Computed values

We ran OFR2 on D022 AlNi₃ and found that its volume is 10.9 Å³/atom.

When tetragonal Ni₂TiCoN (No. 123) is calculated with r2SCAN (remark: doubtful), the volume is 10.8 Å³/atom.

We ran r2SCAN on Ti3S (R-3c) and found that its volume is 17.0 Å³/atom.

When Zn3HgSe4 (P-43m) is calculated with LDA, the volume is 22.9 Å³/atom.

When rhombohedral V₃N₂ (No. 167) is calculated with MACE-MPA-0 (machine-learned potential), the volume is 9.7 Å³/atom.

We ran PBEsol on orthorhombic Au₂KPSe₄ (No. 23) (at 1.5 GPa) and found that its volume is 25.1 Å³/atom.

When tetragonal CdPtW (No. 129) is calculated with HSE06, the volume is 16.8 Å³/atom.

We ran r2SCAN on cubic ZnMg₃Te₄ (No. 215) and found that its volume is 32.5 Å³/atom.

When tetragonal ZnCdMg₂Te₄ (No. 82) is calculated with PBEsol, the volume is 32.1 Å³/atom.

We ran r2SCAN on NiAs-type CuSn and found that its volume is 18.6 Å³/atom. In the lab, it shows a volume of 19.33 Å³/atom (diffraction).

When tetragonal Cd₄MgSe₅ (No. 82) is calculated with PBEsol, the volume is 27.7 Å³/atom.

When trigonal Hg₂Mg₂SSe₃ (No. 156) (-3% biaxial strain in the (10-10) plane) is calculated with r2SCAN, the volume is 26.3 Å³/atom.

We ran r2SCAN on monoclinic TiZr₂Ca₃N₆ (No. 12) and found that its volume is 12.7 Å³/atom.

When tetragonal NiPd₂RuGe₂ (No. 115) (+0.5% uniaxial strain along [001]) is calculated with HSE06, the volume is 14.3 Å³/atom.

We ran HISS on trigonal CuSrLiF₆ (No. 149) and found that its volume is 13.1 Å³/atom.

When orthorhombic TiLi₂K₂Se₄ (No. 21) is calculated with r2SCAN+D3(BJ)-ATM, the volume is 26.3 Å³/atom.

When trigonal FeBaSO₆ (No. 149) is calculated with PBEsol, the volume is 12.4 Å³/atom.

We ran r2SCAN on cubic TiZr₃O₈ (No. 215) and found that its volume is 10.9 Å³/atom.

When Cd2Sn2P3Sb (C2) is calculated with r2SCAN+rVV10, the volume is 27.3 Å³/atom.

When monoclinic In₂NaCl₃ (No. 12) is calculated with PBEsol, the volume is 27.6 Å³/atom.

When orthorhombic B₄P₃Sb (No. 38) (+0.75% uniaxial strain along [100]) is calculated with GFN1-xTB (tight binding), the volume is 13.2 Å³/atom.

When LuAu2In (Fm-3m) is calculated with LDA, the volume is 19.2 Å³/atom. In the lab, LuAu2In (Fm-3m) shows a volume of 19.84 Å³/atom (diffraction).

We ran SevenNet-0 (machine-learned potential) on BaY2O3 (C2/m) and found that its volume is 16.6 Å³/atom.

We ran PET-OMat-S (machine-learned potential) on cubic FeCrTa₂ (No. 225) and found that its volume is 14.5 Å³/atom.